Pb5SSe4 (Immm, #71) by DFT-HSE06 => calculated E_g 0.90 eV
Cd3S2Se (Cm, #8) by PBE+D3 => calculated E_g 0.87 eV
Sc4AlYN6 (Cm, #8) by DFT-PBEsol (remark: doubtful: the gap is so narrow that the bands may be crossed or inverted) => calculated E_g 0.13 eV
Pt2GeSi (Cm, #8) by DFT-PBEsol => calculated E_g 0.00 eV
Zn2BeS2Se (P3m1, #156) by WC => calculated E_g 1.96 eV
NaBaIn3P4 (P-43m) by DFT-HSE06 (remark: doubtful: the step to a band edge, which was taken from another method's bands, may not hold here) => calculated E_g 0.50 eV
AlIn2Sb3 (I-4m2, #119) by HSE06@PBE => calculated E_g 0.77 eV
CdMgTe2 (R3m, #160) by DFT-r2SCAN => calculated E_g 1.91 eV
Al3NiRhPt (P4mm, #99) by DFT-PBE => calculated E_g 0.00 eV
InScN2 (R-3m, #166), (10-10) face, t_film = 5.6 Å by PW91 => calculated E_g 0.00 eV
HfSn2SSe5 (Cm) by rev-vdW-DF2 (remark: doubtful: the gap is so narrow that the bands may be crossed or inverted) => calculated E_g 0.11 eV
Ni2CoFe3 (C2/m, #12), (010) face, t_film = 3.6 Å by DFT-PBEsol => calculated E_g 0.00 eV
Bi3SbTe6 (Pm, #6), two-dimensional crystal, 2L by DFT-HSE06 => calculated E_g 0.79 eV
ST12 Ge, (001) face, slab thickness 7.1 Å, H-passivated by DFT-HSE06 => calculated E_g 2.11 eV
MoSeS (Pm, #6), two-dimensional crystal, 1-layer by HSE06@PBE => calculated E_g 2.13 eV; vs experimental value: MoSeS (P3m1): optical gap = 1.78 eV (film, 1 layer, 0 K, photoluminescence of the neutral exciton)
WTa (Cmmm, #65), (100) face, t_film = 9.7 Å by PW91 => calculated E_g 0.00 eV